CaIn2SiGe in C2/m | BEEF-vdW | calculated bandgap energy 0.00 eV
Ir₂B in P6₃/mmc | optPBE-vdW | calculated bandgap energy 0.00 eV
Ca₄MgTe₂S₃ in Imm2 | r2SCAN meta-GGA | calculated bandgap energy 2.14 eV
LaNi₂P₂ in I4/mmm, at 7.5 GPa | SCAN | calculated bandgap energy 0.00 eV; vs experimental value: LaNi2P2 (I4/mmm) at ambient pressure: band gap 0 eV (metallic, no gap)
Nb₂CrRu in Fm3̄m | GGA-PBEsol | calculated bandgap energy 0.00 eV
AgCuAl₂Te₄ in I4̄, +2% biaxial strain in the (100) plane | evGW0@r2SCAN | calculated bandgap energy 1.97 eV
Ru₃Cu₂Ag in P3m1, on the lattice of Ru3Ir2Ag | HSE06 hybrid DFT | calculated bandgap energy 0.00 eV
Zn₂Al in P3̄m1 | HSE06 hybrid DFT | calculated bandgap energy 0.00 eV
Pb₂SSe in C2/m | B3PW91 | calculated bandgap energy 1.20 eV; vs experimental value: PbS0.5Se0.5 (alloy, Fm-3m): band gap 0.33 eV (300 K)
BaAg₂HfSe₃S in P1 | HSE06 hybrid DFT | calculated bandgap energy 1.91 eV
BaSnO3 in C2/m, on the lattice of PbSnO3 | r2SCAN meta-GGA | calculated bandgap energy 3.15 eV; vs experimental value: unstrained BaSnO3 (cubic perovskite, Pm-3m): band gap 2.95 eV (single crystal, optical transmission)
GaPSiTe in P3m1 | HSE06+D3(BJ) | calculated bandgap energy 0.78 eV
GaAlB₃N₅ in R3m, at 10 GPa | HSE06 hybrid DFT | calculated bandgap energy 3.49 eV
magnesium pyrovanadate in C2/m, -1.5% biaxial strain in the (100) plane, other dimensions held | HSE06 hybrid DFT | calculated bandgap energy 4.09 eV
SnGeHfO₆ in P312 | evGW0@r2SCAN | calculated bandgap energy 4.03 eV
Ba₂Li₃Al in Cm, on the lattice of Ba2Zn3Al | HSE06 hybrid DFT | calculated bandgap energy 0.00 eV